Crystal; Space group; System; Functional; Cell volume per atom [Å^3/atom]; measured
Sn3SSeTe; P3m1; -; SevenNet-l3i5 (machine-learned potential); 29; -
Al4CuRh; P4/mmm; -; PBEsol; 16; -
nitratine (NaNO3); -; ε_[11-20] = -0.5%, uniaxial; PET-MAD-S 1.6 (machine-learned potential); 12; unstrained NaNO3 (R-3c): volume = 12.48 Å³/atom (293 K, diffraction)
B11 TiAg; P4/nmm; -; PET-OMAD-S (machine-learned potential); 16; TiAg (P4/mmm): volume = 17.17 Å³/atom (diffraction)
AlInSb2; P-4m2; (001) plane strained biaxially by -2.25%; MACE-MPA-0 (machine-learned potential); 32; -
AlGa3N4; P-43m; (001) plane strained biaxially by -2%; PET-OMat-S (machine-learned potential); 11; -
GaInP2; R3m; (0001) plane strained biaxially by -1%; CHGNet 0.3.0+D3(BJ) (machine-learned potential); 22; -
TaW5N6; P-6m2; -; PET-OMat-S (machine-learned potential); 10; -
MoZrHf2Si4; Pmmm; -; PET-OMAD-S (machine-learned potential); 16; -
MoFeCo2P2; P-62m; -; PBE; 12; -
SiGeC4N8; P-43m; -; PBE; 22; -
CuCs2SbBr6; P4/mmm; -; WC; 33; -
Al4InAs3Sb2; R3m; -; PET-OMat-S (machine-learned potential); 27; -
MoLa2SbSe2; P-4m2; -; PBE; 27; -
Nb2AsP; P1; -; PBEsol; 16; -
Co2GeSi; P21/m; -; PBEsol; 12; -
Hg3ZnCdSeTe4; Cm; -; AM05; 33; -
In6Se7; P21/m; -; r²SCAN; 26; In6Se7 (P21): volume = 25.55 Å³/atom (diffraction)
ZnAg3; Cmmm; -; PET-MAD-S 1.6 (machine-learned potential); 17; -
Pd4TiCaP4; C2/m; -; PBE; 16; -
InSbTe3; P-1; -; PBE+D3(BJ); 31; -
Ga2RuLi; Fm-3m; -; PBE; 14; volume = 14.03 Å³/atom (diffraction)
RuRh; P2/m; +0.75% biaxial strain in the (010) plane; PET-OMAD-S (machine-learned potential); 14; -
InLiO; P4/mmm; +3% biaxial strain in the (110) plane; PBEsol; 14; -